| Crystal | Space group | System | Functional | Remark | Result | measured |
|---|---|---|---|---|---|---|
| monoclinic Ta<sub>5</sub>Pt<sub>3</sub>Si<sub>8</sub> (tantalum platinum silicide) | Pm | - | PET-OMAD-S (machine-learned potential) | - | volume 15 Å³ per atom | - |
| monoclinic C<sub>2</sub>N<sub>4</sub>Si | Cc | - | DFT-PBE | - | D<sub>calc</sub> 3.386 g/cm³; mean distance to the closest neighbouring atom 1.450 Å; cell length a 5.935 Å; lattice parameter b 8.762 Å; length of lattice vector c 4.879 Å; conventional-cell β 123.3 ° | - |
| SbFeNi2O6 | R3 | - | PET-OMat-S (machine-learned potential) | - | bulk modulus 163 GPa | - |
| monoclinic NaLi<sub>2</sub>NiF<sub>6</sub> (sodium lithium nickel fluoride) | P2<sub>1</sub>/c | - | DFT-r2SCAN | - | maximum atom-resolved spin moment 2.210 Bohr magnetons | - |
| cubic Li-Au compound Li<sub>3</sub>Au | Fm-3m | - | PET-MAD-S 1.6 (machine-learned potential) | without LO-TO splitting | ω<sub>max</sub>(Γ) 384 cm⁻¹ | - |
| CuAu-ordered GaP<sub>0.5</sub>As<sub>0.5</sub> | - | +0.8% biaxial strain in the (001) plane | DFT-PBE | - | ε<sub>⊥</sub> (normal to the (001) plane) -0.671 % | - |
| CdCl2-type CoCl2 | R-3m | - | r2SCAN+rVV10 | - | theoretical band gap 1.6 eV | optical gap 3.35 eV (single crystal, charge-transfer absorption edge) |
| rhombohedral YSc<sub>2</sub>In<sub>2</sub>N<sub>5</sub> (yttrium scandium indium nitride) | R-3m | - | DFT-PBEsol | - | conduction-band effective mass 0.58 m₀ | - |
| tetragonal Sr<sub>2</sub>ZrTiO<sub>6</sub> (strontium zirconium titanium oxide) | I4/m | -2.25% uniaxial strain along [110], other dimensions held | rev-vdW-DF2 | doubtful | conduction-band effective mass 0.77 m₀ | - |
| triclinic O<sub>10</sub>PdPtSe<sub>4</sub> | P-1 | - | DFT-r2SCAN | doubtful: it includes the strain energy of another functional's geometry | ΔE<sub>f</sub> -0.7 eV/atom | - |
| tetragonal BN<sub>5</sub>Sc<sub>2</sub>Y<sub>2</sub> | I4/mmm | - | DFT-PBE | - | volume 13 Å³ per atom | - |
| orthorhombic Gd<sub>4</sub>Pt<sub>7</sub>Si<sub>2</sub> (gadolinium platinum silicide) | Pbam | - | PBE+U | - | net magnetic moment μ 2.2 Bohr magnetons per atom | - |
| hexagonal SnMo<sub>2</sub>VS<sub>8</sub> (tin molybdenum vanadium sulfide) | P-6m2 | - | PBE+D3(BJ) | - | DOS near E<sub>F</sub> (about ±0.4 eV) 0.202 states/eV per atom; near-E<sub>F</sub> spin polarization -23.38 %; maximum atom-resolved spin moment 0.764 Bohr magnetons | - |
| alpha-anhydrous magnesium sulfate | - | -0.5% biaxial strain in the (001) plane | LAK | doubtful | directional harmonic mean hole mass ⟨1/m<sub>h</sub>*⟩⁻¹ 2.081 m₀ | - |
| barium strontium hafnium oxide (BaSrHf2O6) | P4/mmm | - | DFT (LDA) | - | theoretical band gap 3.6 eV | - |
| CuAu-ordered GaSb<sub>0.5</sub>As<sub>0.5</sub> | P-4m2 | - | PBE0 | - | theoretical band gap 1.1 eV | GaSb0.5As0.5 (alloy, F-43m): band gap 0.81 eV |
| fluorite-type cobalt disilicide | Fm-3m | +1.6% biaxial strain in the (110) plane | PET-MAD-S 1.6 (machine-learned potential) | - | ΔE vs. the undeformed cell 4.541 meV per atom; average in-plane stress (σ<sub>xx</sub> + σ<sub>yy</sub>)/2 (tensile > 0) 3.554 GPa | - |
| hexagonal MnFeSb (manganese iron antimonide) | P-62m | - | PET-OMat-S (machine-learned potential) | - | G<sub>VRH</sub> 18.95 GPa; Hill Young's modulus E<sub>H</sub> 53.44 GPa; C<sub>11</sub> 123.3 GPa; C<sub>12</sub> 98.03 GPa; C<sub>13</sub> 89.43 GPa; C<sub>33</sub> 102.6 GPa | - |
| rhombohedral La<sub>2</sub>FeAlO<sub>6</sub> (lanthanum iron aluminum oxide) | R-3 | - | PET-OMat-S (machine-learned potential) | - | C<sub>44</sub> 91.18 GPa | - |
| HfSe2 | P21/c | - | PBE+D3(BJ) | - | smallest separation between any hafnium atom and another atom 2.633 Å | - |
| tetragonal ordered Hf<sub>0.5</sub>Ti<sub>0.5</sub>O<sub>2</sub> | I-4m2 | - | DFT (LDA) | without LO-TO splitting | ω<sub>max</sub>(Γ) 703 cm⁻¹ | - |
| hexagonal Sr-In compound SrIn<sub>2</sub> | P6/mmm | - | DFT-r2SCAN | - | D<sub>calc</sub> 5.654 g/cm³; mean distance to the closest neighbouring atom 3.108 Å; cell length a 4.953 Å; length of lattice vector c 4.386 Å; mean distance d<sub>avg</sub> of the 3 nearest atoms from the In site 2.860 Å | - |
| rhombohedral KPt<sub>2</sub>S<sub>3</sub> (potassium platinum sulfide) | R-3m | - | DFT-r2SCAN | - | volume 23 Å³ per atom | volume 22.63 Å³/atom (diffraction) |
| Ta2NbVO10 | Pmm2 | - | DFT-r2SCAN | - | volume 12 Å³ per atom | - |
| Sn5Si7 | P3m1 | +0.8% biaxial strain in the (10-10) plane | DFT-PBE | - | volume 27 Å³ per atom | - |
| trigonal Bi<sub>2</sub>GeSb<sub>2</sub>Te<sub>7</sub> | P-3m1 | -1.5% uniaxial strain along [11-20] | rev-vdW-DF2 | doubtful: the gap is so narrow that the bands may be inverted | directional harmonic mean hole mass ⟨1/m<sub>h</sub>*⟩⁻¹ 0.046 m₀ | - |
| InSbO4 | P3121 | - | DFT-PBEsol | - | volume 17 Å³ per atom | - |
| orthorhombic ordered Zr<sub>0.5</sub>Ti<sub>0.5</sub>Si<sub>2</sub> | Amm2 | +3% biaxial strain in the (001) plane | DFT-PBEsol | - | DOS near E<sub>F</sub> (about ±0.2 eV) 0.283 states/eV per atom; ΔE vs. the undeformed cell 25.45 meV per atom; average in-plane stress (σ<sub>xx</sub> + σ<sub>yy</sub>)/2 (tensile > 0) 8.561 GPa | - |
| monoclinic ordered W<sub>0.5</sub>Mo<sub>0.5</sub>S<sub>2</sub> | Pm | +2.25% biaxial strain in the (001) plane | rev-vdW-DF2 | - | volume 19 Å³ per atom | - |
| orthorhombic WMoC (tungsten molybdenum carbide) | Pna2<sub>1</sub> | - | DFT-PBE | - | DOS near E<sub>F</sub> (about ±0.4 eV) 0.534 states/eV per atom | - |
| Ti5C2N3 | I4/mmm | +1% biaxial strain in the (110) plane, other dimensions held | optB86b-vdW | - | theoretical band gap 0.0 eV | - |
| cubic Li<sub>2</sub>AgGe (lithium silver germanide) | Fm-3m | - | PET-OMAD-S (machine-learned potential) | - | volume 14 Å³ per atom | Li2AgGe (R-3m): volume 15.20 Å³/atom (150 K, diffraction) |